Simulation summary

Task: estimate the AM05 result for CdZnNbVO7 [P1].
Answer: directionally averaged hole effective mass (harmonic mean) 2.829 m₀

Task: estimate the PBEsol result for a neutral Ta vacancy in KTaO3 [Pm-3m] (35-atom cell).
Answer: net spin magnetization integrated over the cell 4.999 μB and maximum spin magnetic moment on a single atom 0.400 μB

Q: What does WC give for AlBP2 [P-4m2] (remark: doubtful: it includes the strain energy of another functional's geometry)?
A: The mixing enthalpy with respect to F-43m BP and F-43m AlP is 260.3 meV atom⁻¹.

Q: What does PBEsol give for ordered AlP0.6Sb0.4 [I-4m2]?
A: The C13 is 53.79 GPa, the C33 is 102.0 GPa, the C44 is 46.28 GPa, the polycrystalline Poisson's ratio ν (Hill average) is 0.278, the Vickers hardness predicted by an empirical model is 5.578 GPa and the v_L (polycrystal) is 6.030 km s⁻¹.

Task: estimate the PBEsol result for AlInSc3N5 [Imm2].
Answer: enthalpy of formation -1.41 eV per atom

Task: estimate the revPBE result for substitutional Bi on the W site (next to 6 Se) in W2Mo2S3Se5 [P3m1] (substituted fraction x = 1/6) (remark: doubtful: it includes the strain energy of another functional's geometry).
Answer: substitution energy E_sub 4.79 eV

Task: estimate the PBE result for Lu2YN3 (010) [Immm] (film 9.6 angstroms in thickness).
Answer: mean nearest-neighbour (NN) spacing 2.318 Å, slab thickness between the outermost nuclei 7.193 Å and closest atom–atom distance 2.301 Å

Task: estimate the LDA result for a freestanding sheet of CdSn3O4 [Amm2] (1 ML).
Answer: enthalpy of formation -1.12 eV per atom

Task: estimate the HSE06 result for the (11-20) surface of Pb3S2Se [P-3m1] (4.2 Å film).
Answer: ionization potential 5.24 eV

Q: What does PET-OMAD-S (machine-learned potential) give for Hg4SnGeSe8 [C2]?
A: The cell volume per atom is 26.8 Å^3/atom.

Q: What does PBE give for TlBi2 (11-20) [P6/mmm] (film 14.4 angstroms in thickness) (remark: doubtful)?
A: The density of states within about 0.2 eV of the Fermi energy is 0.438 states/eV per atom.

Task: estimate the r2SCAN+SOC result for LaAg2 [Imma].
Answer: calculated energy band gap 0.00 eV

Task: estimate the LDA result for substitutional Bi on the Pb site in rock-salt PbTe (substituted fraction x = 1/16) (remark: doubtful).
Answer: substitution energy E_sub 0.71 eV

Task: estimate the rev-vdW-DF2 result for Mn2P2As3Cl3 [P31m].
Answer: density of states within about 0.2 eV of the Fermi energy 0.170 states/eV per atom, spin polarization ratio near the Fermi energy -7.05 % and maximum spin magnetic moment on a single atom 3.971 μB

Q: What does rev-vdW-DF2 give for a neutral Mo vacancy in 2H-MoTe2 [P6_3/mmc] (Te-rich environment, 24 atoms per supercell)?
A: The defect formation energy is 2.27 eV.

Task: estimate the HSE06@PBE result for the (001) surface plane of villiaumite (NaF) (film 9.0 angstroms in thickness).
Answer: calculated direct gap E_g,dir 7.831 eV
Experimentally, bulk NaF (Fm-3m) has a band gap of 11.5 eV (approximate).

Task: estimate the PBE result for Cs2InBiBrCl5 [I4mm].
Answer: cell volume per atom 39.1 Å^3/atom

Q: What does PBEsol give for substitutional Zn on the Al site in MoAlB [C2/c] (substituted fraction x = 1/10)?
A: The substitution energy E_sub is 0.39 eV.

Q: What does PBE give for the (001) surface of rock-salt HfC [Fm-3m] (6.9 Å film)?
A: The surface energy σ is 1.94 J m-2.
When HfC (phase not stated) is measured, the mean surface energy is 2.13 J/m² (1723 K, multiphase equilibrium).

Q: What does vdW-DF-C09 give for Li4AgCuSb2 [R3m] (remark: doubtful)?
A: The average electron effective mass is 0.06 m₀.

Q: What does r²SCAN give for BeTe [F-43m]?
A: The cell volume per atom is 22.6 Å^3/atom.

Q: What does PW91 give for LaMn2Ge2 [I4/mmm]?
A: The density of states within about 0.4 eV of the Fermi energy is 0.741 states/eV per atom, the spin polarization ratio near the Fermi energy is -23.30 % and the maximum spin magnetic moment on a single atom is 2.064 μB.
In the lab, it shows an ordered moment of 3.13 μB (for Mn, roughly, the total of in-plane spiral and ferromagnetic components, at 28 K, by neutron diffraction, on a powder).

Q: What does r2SCAN+rVV10 give for In2Ga2Se3Te [Pm] (remark: doubtful: it includes the strain energy of another functional's geometry)?
A: The enthalpy of formation is -0.57 eV per atom.

Task: estimate the PBEsol result for a neutral N vacancy (site 1 of 2) in β-Ge3N4 [P63/m] (42-atom cell, Ge-rich) (remark: doubtful: it includes the strain energy of another functional's geometry).
Answer: defect formation energy 2.51 eV

Task: estimate the PBEsol result for MnCo (110) [Pm-3m] (film 7.9 angstroms in thickness).
Answer: surface energy σ 2.77 J m-2

Q: What does PBE give for a (100) thin film of TiPt (approximately 9 Å thick, with Pd on the outermost Pt sites)?
A: The density of states within about 0.2 eV of the Fermi energy is 1.270 states/eV per atom.

Q: What does rSCAN give for substitutional S on the N site (site 3 of 4) in Sc5InN6 [P2/m] (substituted fraction x = 1/12)?
A: The calculated largest energy gap near the Fermi level is 0.827 eV and the calculated gap between the highest occupied and lowest unoccupied levels is 0.000 eV.

Task: estimate the PBEsol result for NiCuSb2 (11-20) [P-3m1] (film 8.1 angstroms in thickness).
Answer: density of states within about 0.2 eV of the Fermi energy 0.450 states/eV per atom

Task: estimate the PW91 result for V substituting for Zr (site 1 of 2) in a sheet of Zr2N2ClBr (1 in 8) (remark: doubtful).
Answer: net spin magnetization integrated over the cell 1 μB

Q: What does PBEsol give for a freestanding sheet of ScSbSe2Te [R3m] (1 ML)?
A: The calculated direct gap E_g,dir is 0.553 eV.

Q: What does GFN1-xTB (tight binding) give for a neutral lattice vacancy (site 1 of 2) in 4H-Ge (32-atom supercell at -3% equibiaxial strain parallel to (0001), pure elements as reservoirs)?
A: The defect formation energy is 0.12 eV.

Q: What does optB88-vdW give for PbSnCl4 [Pmn21]?
A: The enthalpy of formation is -1.35 eV per atom.